Calculated properties

* cubic lanthanum aluminate: DFT (PBE) average volume per atom 11.1 A^3/atom [observed: volume = 11.08 Å³/atom (diffraction)]
* ScAlP<sub>2</sub> (No. 156): DFT (PBEsol) average volume per atom 22.9 A^3/atom
* scheelite-type yttrium arsenate: DFT (r2SCAN) average volume per atom 11.7 A^3/atom [observed: YAsO4 (I41/amd): volume = 12.40 Å³/atom (diffraction)]
* Na<sub>3</sub>TlTe<sub>3</sub> (No. 221): MACE-MPA-0 (machine-learned potential) average volume per atom 36.5 A^3/atom
* stishovite (SiO2) (P42/mnm): DFT-LDA average volume per atom 7.7 A^3/atom [observed: volume = 7.77 Å³/atom (300 K, diffraction)]
* cubic K2PtBr6 (Fm-3m): DFT (PBE) average volume per atom 32.8 A^3/atom [observed: volume = 30.80 Å³/atom (diffraction)]
* GeSb<sub>2</sub>SeTe<sub>3</sub> (No. 8): rev-vdW-DF2 average volume per atom 29.9 A^3/atom
* RuIrO4 (Cmmm): DFT (PBEsol) average volume per atom 10.4 A^3/atom
* MgCdZnS<sub>2</sub>O (No. 36): DFT (PBE) average volume per atom 19.0 A^3/atom
* S-phase MgCuAl<sub>2</sub>: DFT (PBEsol) average volume per atom 16.2 A^3/atom [observed: volume = 16.55 Å³/atom (diffraction)]
* CoNi (No. 123): MEAM (force field) average volume per atom 11.0 A^3/atom
* YLuHf4Zr2 (Pmm2): MACE-MPA-0 (machine-learned potential) average volume per atom 24.4 A^3/atom
* MnFeCo<sub>2</sub>P<sub>2</sub> (No. 31): DFT (PBEsol) average volume per atom 10.7 A^3/atom
* 4H-SnS2 (P63mc): PBEsol+D3(BJ) average volume per atom 21.4 A^3/atom
* bismuth telluride (No. 166): PBE+D3(BJ) average volume per atom 33.4 A^3/atom [observed: volume = 33.87 Å³/atom (diffraction)]
* cubic perovskite SrNbO3 (Pm-3m): SevenNet-l3i5 (machine-learned potential) average volume per atom 13.7 A^3/atom [observed: SrNbO3 (Pnma): volume = 13.07 Å³/atom (diffraction)]
* Mn<sub>2</sub>PdNi (No. 123): PET-OMat-S (machine-learned potential) average volume per atom 13.7 A^3/atom
* ordered ThSe<sub>1.5</sub>S<sub>1.5</sub> (No. 6): MACE-MPA-0+D3(BJ) (machine-learned potential) average volume per atom 26.4 A^3/atom
* Ca<sub>2</sub>ZrTiO<sub>6</sub> (No. 87): MACE-MPA-0 (machine-learned potential) average volume per atom 12.6 A^3/atom
* aluminum: revPBE average volume per atom 16.4 A^3/atom [observed: volume = 16.41 Å³/atom (diffraction)]
* GeBi<sub>2</sub>Te<sub>4</sub> (No. 119): DFT-LDA average volume per atom 32.1 A^3/atom [observed: GeBi2Te4 (R-3m): volume = 29.61 Å³/atom (diffraction)]
* AgAuCuSn (P3m1): DFT (PBEsol) average volume per atom 19.1 A^3/atom
* In<sub>3</sub>PAs<sub>2</sub> (No. 156): PET-OMAD-S (machine-learned potential) average volume per atom 27.3 A^3/atom
* ordered Ge<sub>0.25</sub>Sn<sub>0.75</sub>O<sub>2</sub> (No. 160): DFT (PBEsol) average volume per atom 26.6 A^3/atom
* Ti<sub>2</sub>MoSi<sub>6</sub> (No. 21): DFT (r2SCAN) average volume per atom 13.7 A^3/atom
* MgZnSn<sub>2</sub>O<sub>6</sub> (No. 146): rigid-ion Morse (force field) average volume per atom 11.3 A^3/atom
* InGaAlP<sub>3</sub> (No. 8): PET-OMat-S (machine-learned potential) average volume per atom 22.6 A^3/atom
* CaZn3Cu2 (Cmmm): DFT (PBEsol) average volume per atom 15.9 A^3/atom
* lanthanum tantalate (No. 12): DFT (PBE) average volume per atom 16.9 A^3/atom [observed: LaTaO4 (Cmc21): volume = 13.72 Å³/atom (diffraction)]
* Ta<sub>2</sub>VC<sub>3</sub> (No. 71): PET-OMat-S (machine-learned potential) average volume per atom 10.6 A^3/atom
* iridium oxide (No. 136): DFT (PBEsol) average volume per atom 10.5 A^3/atom [observed: volume = 10.68 Å³/atom (diffraction)]
* iron (No. 225): DFT (PBEsol) (remark: doubtful) average volume per atom 9.9 A^3/atom [observed: volume = 11.58 Å³/atom (diffraction)]